DFT results

r2SCAN, against HSE06's band edges gives the point defect Mg_Al in orthorhombic potassium aluminate an acceptor ionization energy of 1.93 eV, a depth of the deepest CTL from the closest band edge of 1.93 eV, a peak emission energy Eem of the defect of 2.71 eV and a classical capture barrier height in the configuration coordinate diagram of 1.49 eV.
r²SCAN gives ScPdP (space group Pnma) a K0 of 146 GPa.
r2SCAN+rVV10 predicts that Al2MoO6 (space group P4_2/mnm) has a K0 of 239 GPa.
r²SCAN predicts that Ta4W3 (space group I4/mmm) has a density of 17.78 g/cm3, an energy relative to competing phases of 20 meV per atom, a cohesive energy of 8.04 eV atom⁻¹ and a DOS at EF of 0.82 per eV per atom.
r2SCAN+rVV10 gives K2Se2O7(010) (space group C2/c) a surface energy γ of 0.3 J m-2.
the study of a defect (r2SCAN, along one configuration coordinate) predicts that Ge on O's site in wurtzite ZnO (space group P63mc) has a FWHM of the defect emission band at room temperature of 0.73 eV.
r2SCAN, against HSE06's band edges gives the point defect Na_Ca in rankinite (tricalcium disilicate) an acceptor ionization energy of 1.57 eV and a depth of the deepest CTL from the closest band edge of 1.57 eV.
r²SCAN predicts that chalcopyrite TlCuS2 has an average volume per atom of 22 A^3/atom. Experiment gives it a volume of 21.87 Å³/atom (diffraction).
HSE06+D3 predicts that PbGeS2 (space group Pmc2_1) has a ΔEf of -0.5 eV atom⁻¹.
GGA-PBEsol gives Zr2Ni3Si (space group P63/mmc) a density of 7.78 g/cm3, an energy relative to competing phases of 41 meV per atom and a DOS at EF of 0.83 per eV per atom.
r²SCAN predicts that HfTaAlC(10-11) (space group P-6m2) has a surface energy γ of 2.3 J m-2.
r2SCAN0 gives Bi11CrF36 (space group C2) an average volume per atom of 13 A^3/atom.
r²SCAN gives Y4BSe3 (space group Cmmm) a density of 5.42 g/cm3, an energy relative to competing phases of 12 meV per atom, a cohesive energy of 5.49 eV atom⁻¹ and a DOS at EF of 0.25 per eV per atom.
r²SCAN predicts that TaMn2 (space group P63/mmc) has an average volume per atom of 14 A^3/atom. In experiments on it, the volume is 13.26 Å³/atom (diffraction).
HSEsol gives Mg3HgZn12Te16 (space group I-4m2) an average volume per atom of 29 A^3/atom.
HSE gives CaHfN2 (space group R-3m) a net magnetization of 0.0 μB/atom.
PET-MAD, on structures that it relaxed and DFT didn't predicts that LiIrSn4(001) (space group I4/mcm) (remark: on (001), O next to Li, H to Sn) has an energy barrier for dissociating gaseous H2O on the surface from a machine learning force field (MLFF), with structures optimised by the same model of 0.55 eV, a H2O dissociation barrier from the adsorbed state, with energies and relaxed structures from a machine-learned interatomic potential of 1.20 eV and an energy of the H2O dissociation transition state, optimised and evaluated with a machine-learned interatomic potential of 0.55 eV.
r2SCANh gives Be8Ge8As3P12N (space group C2) a computed Eg of 1.5 eV.
r²SCAN predicts that DyMgCo(010) (space group Cmcm) has a surface energy γ of 0.9 J m-2.
r²SCAN gives Sc4Fe4Ge7 (space group I4/mmm) a density of 6.42 g/cm3, an energy relative to competing phases of -1 meV per atom, a cohesive energy of 4.65 eV atom⁻¹ and a DOS at EF of 0.59 per eV per atom.
r2SCAN+rVV10 gives Mg3Al2Se6(10-10) (space group R3) a surface energy γ of 0.6 J m-2.
PBE0 gives cubic Sc2O3 (space group Ia-3) a computed smallest direct band-gap energy Eg,dir of 6.47 eV, a density of 3.86 g/cm3 and an energy relative to competing phases of -992 meV per atom. Experimentally, Sc2O3 (Ia-3) has a band gap of 6.3 eV (bixbyite) and a density of 3.86 g/cm³ (calculated theoretical (pore-free) density).
r2SCAN+rVV10 gives NbW (space group Cmmm) a K0 of 249 GPa.
G0W0 from r2SCAN predicts that rocksalt barium telluride has a computed Eg^QP (G₀W₀) of 3.03 eV.
GGA-PBEsol gives B2 CoGa (space group Pm-3m) an average surface energy γ_avg of the Wulff particle of 1.682 J m-2, a particle flatness (Wulff model) of 1, an elongation of the equilibrium morphology of 1, a Wulff crystal sphericity of 0.91 and a formation energy at a particle size of 5 nm of -0.172 eV atom⁻¹.
r²SCAN gives Nb4MoSe10 (space group R3m) (remark: the magnetic order is undecided) a site magnetic moment (max.) of 0.56 μB, a net magnetization of 0.12 T, an absolute spin polarisation at the Fermi level of 64 % and an energy by which FM order is favored over the best competing order of 0.0 meV per magnetic atom.
r2SCAN+rVV10 gives Zr5Ge3 (space group P6_3/mcm) an elongation of the equilibrium morphology of 1, a particle flatness (Wulff model) of 1.1, a fractional area of the dominant set of symmetry-equivalent faces on the Wulff polyhedron of 36 %, an average surface energy γ_avg of the Wulff particle of 2.071 J m-2, a formation energy at a particle size of 5 nm of -0.580 eV atom⁻¹ and a Wulff crystal sphericity of 0.96.
r²SCAN predicts that V4W5Mo2 (space group C2/m) has a ΔEf of -0.1 eV atom⁻¹.
r2SCAN+rVV10 predicts that lanthanum stannate pyrochlore has a K0 of 177 GPa. Experimentally, La2Sn2O7 (Fd-3m) has a bulk modulus of 183 GPa (powder, synchrotron XRD in diamond anvil cell).
HSE gives BaCu2O2 (space group I4_1/amd) a computed Eg of 2.6 eV.
r²SCAN predicts that ZnIn2SnAs4 (space group I-42m) has an average volume per atom of 27 A^3/atom.
r²SCAN gives Ti4ON(112) (space group I4_1md) a surface energy γ of 2.3 J m-2.